Li<sub>2</sub>S<sub>2</sub>ScSe<sub>2</sub>Tl [P1, No. 1], -1.5% uniaxial strain parallel to [010] by DFT-PBEsol → energy relative to the unstrained structure 0.272 meV/atom, stress along the uniaxial loading direction (positive for tension) -0.231 GPa
MgAu5As [P4/mmm], on the lattice of MgPt5As by DFT-PBEsol → lowest zone-center optical phonon frequency (negative if imaginary) 71.05 1/cm
CdF<sub>2</sub>I<sub>2</sub>Rb<sub>2</sub> [I4/mmm, No. 139], -0.5% isotropic strain within the (001) plane by DFT-r2SCAN → lattice parameter a 4.791 Å, lattice constant c 17.43 Å, density ρ 4.775 g/cm3, average nearest-neighbor distance 2.702 Å, minimum first-shell coordination distance d<sub>min</sub> of Rb 3.004 Å, longest Rb bond length in the first coordination shell 3.004 Å
calcite (calcium carbonate), +2.25% equibiaxial strain in (10-10), other strain components zero by DFT-r2SCAN → energy relative to the unstrained structure 5.927 meV/atom, average in-plane stress (σ<sub>xx</sub> + σ<sub>yy</sub>)/2 (tensile > 0) 3.739 GPa
MnSiO3 [R-3] by HISS → cell volume per atom 9.4 Å³/atom; vs measured: MnSiO3 (P-1): volume 11.60 Å³/atom (diffraction)
Cr2CuRuNi2Ga2 [C222] by DFT-PBEsol (remark: not the ground state) → DOS near E<sub>F</sub> (about ±0.2 eV) 0.805 states/eV per atom, spin polarization near the Fermi level 26.05 %, shear modulus (VRH average) 67.43 GPa, E<sub>VRH</sub> 180.4 GPa, maximum local spin moment 2.056 Bohr magnetons, polycrystalline Poisson's ratio ν (Hill average) 0.338
CaPt<sub>3</sub>SrZn [R3m, No. 160] by AM05 → DOS near E<sub>F</sub> (about ±0.4 eV) 0.353 states/eV per atom, mixing energy relative to Ca<sub>2</sub>Pt<sub>3</sub>Zn and Sr<sub>2</sub>Pt<sub>3</sub>Zn in the R-3m structure 7.626 meV/atom
CuNi [Pm-3m, No. 221] by DFT-PBEsol → net magnetic moment μ 0.10 μB/atom
HgK<sub>2</sub>Se<sub>4</sub>Sn [I-42m, No. 121], -3% isotropic strain within the (001) plane by DFT-HSE06 → calculated electronic band gap 2.37 eV; vs measured: unstrained HgK2Se4Sn (tetragonal): band gap 2.01 eV
Ag<sub>2</sub>Br<sub>3</sub>Cl<sub>2</sub>Cs<sub>3</sub> [I4/mmm, No. 139], +2% uniaxial strain parallel to [110] by CHGNet 0.3.0 (machine-learned potential) → cell volume per atom 39.4 Å³/atom
Ba<sub>2</sub>MoO<sub>4</sub> [I4/mmm, No. 139] by DFT-PBEsol → lowest zone-center optical phonon frequency (negative if imaginary) 93.02 1/cm
TaVB4 [Immm] by PET-OMat-S (machine-learned potential) → E<sub>f</sub> -0.68 eV/atom
ordered AlP<sub>0.25</sub>As<sub>0.75</sub> [Pmm2, No. 25], -4.5% uniaxial strain parallel to [001] by WC → calculated smallest valence-to-conduction band gap at the same k-point 0.960 eV
Al<sub>2</sub>MoNi<sub>3</sub> [P4/mmm, No. 123] by HSE12 → calculated electronic band gap 0.00 eV
Hf2Nb2CN3 [Pmmm], on the lattice of Hf2Zr2CN3 by DFT-PBEsol → average nearest-neighbor distance 2.246 Å, ⟨d⟩ from the Nb site to its 6 NNs 2.278 Å
Sc2S [P-3m1], +2.4% uniaxial strain along [1-100] by WC (remark: without LO-TO splitting) → top zone-centre optical mode 345 1/cm